{"formula": "tetragonal Mg3NbIr4 intermetallic", "sg": "P4/mmm, #123", "xc": "HISS", "computed band gap [eV]": 0.0}
{"formula": "CsCl-type AlPt", "xc": "r2SCAN meta-GGA", "remark": "without LO-TO splitting", "top zone-centre optical mode [cm-1]": 225}
{"formula": "triclinic C8H10N2O6", "sg": "P1, #1", "case": "at 3 GPa", "xc": "r2SCAN+D3(BJ)", "atomic volume [Å^3/atom]": 8, "observed": "C8H10N2O6 (P1) at ambient pressure: volume 9.63 Å³/atom (293 K, diffraction)"}
{"formula": "tetragonal palladium indium germanide (Pd6InGe)", "sg": "I4/mmm, #139", "case": "on the lattice of Au6InGe", "xc": "WC", "computed band gap [eV]": 0.0}
{"formula": "monoclinic C10H8N2", "sg": "P2_1/c, #14", "case": "+3% uniaxial strain along [001], other dimensions held", "xc": "rVV10", "remark": "doubtful", "hole eff. mass (directional harmonic avg.) [m₀]": 3.695}
{"formula": "rhombohedral Co3Pt2Fe3 intermetallic", "sg": "R-3m, #166", "xc": "EAM (force field)", "elastic modulus C44 [GPa]": 70.76, "VRH Poisson's ratio": 0.350, "longitudinal sound speed in the polycrystalline material [km/s]": 5.221, "aggregate shear-wave velocity VS [km/s]": 2.511, "ΘD (elastic) [K]": 371.5}
{"formula": "rhombohedral cadmium manganese telluride (Cd3MnTe4)", "sg": "R3m, #160", "case": "spins alternating (10-10) planes", "xc": "HSE06 hybrid DFT", "computed band gap [eV]": 1.8}
{"formula": "trigonal Cu5Rh7 intermetallic", "sg": "P3m1, #156", "xc": "PET-OMat-S (machine-learned potential)", "lowest zone-centre optic mode frequency (negative when imaginary) [cm-1]": 28.74}
{"formula": "FePt3Zn2", "sg": "P4/mmm", "xc": "HSE06 hybrid DFT", "remark": "without LO-TO splitting", "top zone-centre optical mode [cm-1]": 227}
{"formula": "rhombohedral Ga2CaAsPO7", "sg": "R3, #146", "xc": "HSE06 hybrid DFT", "heat of formation [eV atom⁻¹]": -2.0}
{"formula": "rhombohedral Cd3Sn2Se3Te2", "sg": "R-3m, #166", "xc": "HSE06 hybrid DFT", "remark": "doubtful: it includes the strain energy of another functional's geometry", "heat of formation [eV atom⁻¹]": -0.4}
{"formula": "tetragonal tantalum niobium nitride (TaNbN)", "sg": "P4/nmm, #129", "xc": "DFT (PBEsol)", "elastic modulus C33 [GPa]": 430.4, "elastic modulus C44 [GPa]": 95.60, "VRH Poisson's ratio": 0.306, "longitudinal sound speed in the polycrystalline material [km/s]": 5.953, "aggregate shear-wave velocity VS [km/s]": 3.147, "ΘD (elastic) [K]": 447.1}
{"formula": "tetragonal Ge3C2", "sg": "I-4m2, #119", "case": "at 6 GPa", "xc": "r2SCAN+rVV10", "D(E) averaged from about 0.2 eV below to about 0.2 eV above EF [states/eV per atom]": 0.298}
{"formula": "AgBC4As4", "sg": "P-43m", "xc": "HSE06 hybrid DFT", "atomic volume [Å^3/atom]": 31}
{"formula": "trigonal zirconium niobium magnesium carbide (Zr3NbMg2C2)", "sg": "P3m1, #156", "xc": "HSE12", "computed band gap [eV]": 0.0}
{"formula": "PdLi4", "sg": "Immm", "xc": "HSE06 hybrid DFT", "atomic volume [Å^3/atom]": 16}
{"formula": "trigonal Ti2VSi3C6", "sg": "P3m1, #156", "case": "at 2 GPa", "xc": "WC", "atomic volume [Å^3/atom]": 11}
{"formula": "Mo2CrPtN", "sg": "P4/mmm", "xc": "DFT (PBEsol)", "magnetic moment per atom [μB per atom]": 0.1}
{"formula": "orthorhombic silver indium fluoride (Ag2InF5)", "sg": "Cmcm, #63", "xc": "HSE06 hybrid DFT", "computed smallest valence-to-conduction band gap at the same k-point [eV]": 3.079}
{"formula": "monoclinic barium strontium zinc oxide (Ba3Sr2ZnO6)", "sg": "C2, #5", "xc": "MACE-MPA-0+D3(BJ) (machine-learned potential)", "bulk elastic modulus [GPa]": 70}
{"formula": "tetragonal AgIn8 intermetallic", "sg": "I4/mmm, #139", "xc": "PET-OMAD-S (machine-learned potential)", "lowest zone-centre optic mode frequency (negative when imaginary) [cm-1]": 24.92}
{"formula": "tetragonal iron tungsten silicide (Fe5WSi4)", "sg": "P4/mmm, #123", "xc": "r2SCAN meta-GGA", "heat of formation [eV atom⁻¹]": -0.2}
{"formula": "PbZn3SSe3", "sg": "Pmm2", "case": "+1.5% uniaxial strain along [010]", "xc": "HSE06 hybrid DFT", "computed smallest valence-to-conduction band gap at the same k-point [eV]": 2.262}
{"formula": "tetragonal CrO (chromous oxide)", "sg": "P4_2/mmc, #131", "xc": "r2SCAN meta-GGA", "magnetic moment per atom [μB per atom]": 0.0}